First-principles data

monoclinic Ba3Ga4Si2 (C2/m), neutral native Si interstitial (Si_i), supercell size: 27 atoms
functional: BEEF-vdW
mean density of states in a window of roughly ±0.4 eV centred on EF: 0.438 states/eV per atom

cubic LuF3 (Pm-3m), neutral native F interstitial (F_i), supercell size: 32 atoms
functional: DD-r2SCANH
theoretical HOMO-LUMO gap: 8.512 eV
total spin magnetic moment of the cell: 1 Bohr magnetons
largest single-site spin moment (m_max): 0.500 Bohr magnetons

orthorhombic AsO2 (Pnma), sheet, thickness 1 layer
functional: SevenNet-0+D3(BJ) (machine-learned potential)
E_f: -1.03 eV per atom

monoclinic Sb4S3Te3 (P2/m)
functional: rVV10
softest optical mode frequency at q = 0 (negative if unstable): -71.66 cm⁻¹

orthorhombic LaCoGe2(001) (Cmcm), 8.4 Å thick
functional: DFT (r2SCAN)
electron work function: 3.92 eV

cubic LiPd2 (Fd-3m), Au replacing Li (Au_Li), sublattice concentration 1/8
functional: LAK
mean density of states in a window of roughly ±0.4 eV centred on EF: 0.469 states/eV per atom

MgTi2O5 (C2/c), Sc substituting for Ti, 1 in 12
functional: hybrid DFT (HSE06)
lattice parameter a: 10.04 Å
b-axis length: 5.124 Å
c-axis length: 7.044 Å
mean dopant-site bond length (CN = 5): 2.066 Å
change in cell volume per atom: 1.648 %

orthorhombic Ti4In(010) (Immm), 5.8 Å thick
functional: r2SCAN+SOC
electron work function: 3.76 eV

CrAu5 (Cmmm), neutral O interstitial, 24-atom cell
functional: hybrid DFT (HSE06)
remark: doubtful: the result may owe much to the strain of another method's geometry
total spin magnetic moment of the cell: 0.944 Bohr magnetons

orthorhombic Al8P5Sb3 (Amm2)
functional: DFT (r2SCAN)
lattice parameter a: 4.058 Å
b-axis length: 8.127 Å
c-axis length: 22.86 Å

monoclinic Y6BiSe5(010) (C2/m), 18.4 Å thick
functional: HISS
theoretical bandgap: 0.00 eV

monoclinic ScPdGa4 (P21/m), neutral Pd-site vacancy (V_Pd), supercell size: 24 atoms
functional: HSE12s
mean density of states in a window of roughly ±0.4 eV centred on EF: 0.267 states/eV per atom

rhombohedral LaNiO3, vanadium replacing Ni, V doping level: 25%
functional: DFT (r2SCAN)
lattice parameter a: 5.521 Å
c-axis length: 13.24 Å
mean dopant-site bond length (CN = 6): 1.878 Å
change in cell volume per atom: 3.386 %

rhombohedral GeS(11-20) (R3m), 5.6 Å thick
functional: PBEsol+SOC
theoretical Eg (direct): 0.804 eV
expt.: bulk GeS (Pnma): smallest direct gap 1.6 eV (single crystal, room-temperature absorption)

orthorhombic GaAl2P3(110) (Cmc21), 7.6 Å thick
functional: hybrid DFT (HSE06)
average nearest-neighbor distance: 2.312 Å
slab thickness d between the centres of the outermost atoms: 7.091 Å
minimum nearest-neighbour distance: 2.263 Å

trigonal Au3Ag7In2 (P3m1), neutral In-site vacancy (V_In) (next to 3 Ag, 3 Au and 6 In), relative to the pure elements, supercell of 48 atoms
functional: r2SCAN+rVV10
remark: doubtful
E_form: -0.16 eV

monoclinic Sc6As2S(110) (C2/m), 10.6 Å thick
functional: DFT (r2SCAN)
mean density of states in a window of roughly ±0.2 eV centred on EF: 1.178 states/eV per atom

rhombohedral RbK2LaBr6 (R3), neutral native K interstitial (K_i), relative to the pure elements, supercell of 40 atoms
functional: DFT (r2SCAN)
E_form: 0.02 eV

η-Fe5Si3, Sb replacing Fe (Sb_Fe) (15-fold site), sublattice concentration 1/20
functional: DFT (LDA)
remark: doubtful: it includes the strain energy of another functional's geometry
substitution energy: 2.53 eV

Ga3Al2P5 (Imm2), (100) surface, 7.7 Å film
functional: DFT (LDA)
VBM depth below vacuum: 5.52 eV

hexagonal CaAuSb(11-20) (P63mc), 9.3 Å thick
functional: AM05
VBM depth below vacuum: 3.40 eV

hexagonal Mn4ZnGaC2(11-20) (P-6m2), 4.3 Å thick
functional: hybrid DFT (HSE06)
remark: doubtful
electron work function: 3.98 eV

monoclinic LaSbP2(010) (Cm), 7.9 Å thick
functional: hybrid DFT (HSE06)
VBM depth below vacuum: 4.71 eV

La2GeI2 (R-3m), sheet, 3 layers
functional: HSE06+D3
electron affinity χ: 4.41 eV